{"compound": "La2AsTe", "space_group": "P4/mmm", "method": "r²SCAN", "lattice constant a [Å]": 4.491, "lattice constant c [Å]": 6.340, "density [g/cm³]": 6.239, "mean distance to the nearest neighbour [Å]": 3.170}
{"compound": "CsK2TlCl4", "space_group": "P2/m", "system": "+1.6% biaxial strain in the (001) plane", "method": "r²SCAN", "lattice constant a [Å]": 8.051, "lattice constant b [Å]": 4.646, "lattice constant c [Å]": 7.923, "density [g/cm³]": 3.317, "mean distance to the nearest neighbour [Å]": 3.202, "shortest distance from Tl to its first shell of neighbours [Å]": 3.295}
{"compound": "Laves phase Bi2Cs", "space_group": "Fd-3m", "measured": "a = 9.746 Å (C15)", "method": "r²SCAN", "lattice constant a [Å]": 9.792, "density [g/cm³]": 7.793, "mean distance to the nearest neighbour [Å]": 3.661}
{"compound": "MoSi2-type PdZr2", "space_group": "I4/mmm", "measured": "a = 3.306, c = 10.894 Å (MoSi2 type); PdZr2 (amorphous): density = 7.84 g/cm³ (melt-spun metallic glass, nominal composition)", "method": "r²SCAN", "lattice constant a [Å]": 3.338, "lattice constant c [Å]": 10.78, "density [g/cm³]": 7.990, "mean distance to the nearest neighbour [Å]": 2.901, "shortest distance from Zr to its first shell of neighbours [Å]": 2.901, "longest distance from Zr to its first shell of neighbours [Å]": 3.702}
{"compound": "Cu3Ni3Sn2", "space_group": "Fmmm", "system": "-1.5% biaxial strain in the (100) plane", "method": "r²SCAN", "lattice constant a [Å]": 7.449, "lattice constant b [Å]": 7.380, "lattice constant c [Å]": 7.593, "density [g/cm³]": 9.613, "mean distance to the nearest neighbour [Å]": 2.622, "shortest distance from Cu to its first shell of neighbours [Å]": 2.622}
{"compound": "wurtzite MgTe", "space_group": "P63mc", "system": "-1.5% biaxial strain in the (0001) plane", "measured": "unstrained MgTe (wurtzite, P63mc): a = 4.52, c = 7.33 Å, density = 3.86 g/cm³ (calculated density)", "method": "r²SCAN", "lattice constant a [Å]": 4.504, "lattice constant c [Å]": 7.542, "density [g/cm³]": 3.807, "mean distance to the nearest neighbour [Å]": 2.777, "shortest distance from Te to its first shell of neighbours [Å]": 2.777, "longest distance from Te to its first shell of neighbours [Å]": 2.797}
{"compound": "ZnAl2Se4", "space_group": "P-42m", "system": "+0.75% uniaxial strain along [110]", "measured": "unstrained ZnAl2Se4 (chalcopyrite type, I-4): density = 4.37 g/cm³", "method": "r²SCAN", "lattice constant a [Å]": 5.471, "lattice constant c [Å]": 5.617, "density [g/cm³]": 4.298, "mean distance to the nearest neighbour [Å]": 2.419, "shortest distance from Zn to its first shell of neighbours [Å]": 2.460, "longest distance from Zn to its first shell of neighbours [Å]": 2.461}
{"compound": "CoCu", "space_group": "P63/mmc", "method": "PBEsol", "lattice constant a [Å]": 2.459, "lattice constant c [Å]": 8.316, "density [g/cm³]": 9.342, "mean distance to the nearest neighbour [Å]": 2.459, "mean distance from Co to its 12 nearest neighbours [Å]": 2.488}
{"compound": "NiCuBa2O4", "space_group": "C2/m", "method": "HSE06", "lattice constant a [Å]": 9.171, "lattice constant b [Å]": 5.830, "lattice constant c [Å]": 4.787, "density [g/cm³]": 5.981, "mean distance to the nearest neighbour [Å]": 2.096, "β of the conventional cell [°]": 90.74}
{"compound": "Zn6Cu2Ag2LuLa", "space_group": "Imm2", "system": "-1.6% isotropic strain within the (010) plane", "method": "r²SCAN", "lattice constant a [Å]": 5.141, "lattice constant b [Å]": 8.711, "lattice constant c [Å]": 9.041, "density [g/cm³]": 8.605, "mean distance to the nearest neighbour [Å]": 2.623, "shortest distance from Lu to its first shell of neighbours [Å]": 2.901}
{"compound": "Ti2ZnN", "space_group": "P63/mmc", "method": "r²SCAN", "lattice constant a [Å]": 3.004, "lattice constant c [Å]": 13.31, "density [g/cm³]": 5.589, "mean distance to the nearest neighbour [Å]": 2.251, "shortest distance from N to its first shell of neighbours [Å]": 2.067, "longest distance from N to its first shell of neighbours [Å]": 2.067}
{"compound": "ordered HgS0.25Te0.75", "space_group": "P3m1", "method": "r²SCAN", "lattice constant a [Å]": 4.536, "lattice constant c [Å]": 14.86, "density [g/cm³]": 7.635, "mean distance to the nearest neighbour [Å]": 2.741}
{"compound": "VLiMgO4", "space_group": "Cmcm", "system": "at p = 5 GPa", "measured": "VLiMgO4 (Cmcm): a = 5.628, b = 8.612, c = 6.238 Å (293 K, diffraction, on the paper's own axes)", "method": "r²SCAN", "lattice constant a [Å]": 5.542, "lattice constant b [Å]": 8.460, "lattice constant c [Å]": 6.118, "density [g/cm³]": 3.385, "mean distance to the nearest neighbour [Å]": 1.775}
{"compound": "Zr2Hf2O", "space_group": "P4/mmm", "method": "r²SCAN", "lattice constant a [Å]": 4.559, "lattice constant c [Å]": 4.451, "density [g/cm³]": 9.971, "mean distance to the nearest neighbour [Å]": 2.439}
{"compound": "TiInNaF6", "space_group": "P312", "method": "r²SCAN", "lattice constant a [Å]": 5.674, "density [g/cm³]": 3.227, "mean distance to the nearest neighbour [Å]": 2.020}
{"compound": "ZnAgMg", "space_group": "P-6m2", "method": "r²SCAN", "lattice constant a [Å]": 4.498, "lattice constant c [Å]": 2.969, "density [g/cm³]": 6.308, "mean distance to the nearest neighbour [Å]": 2.721}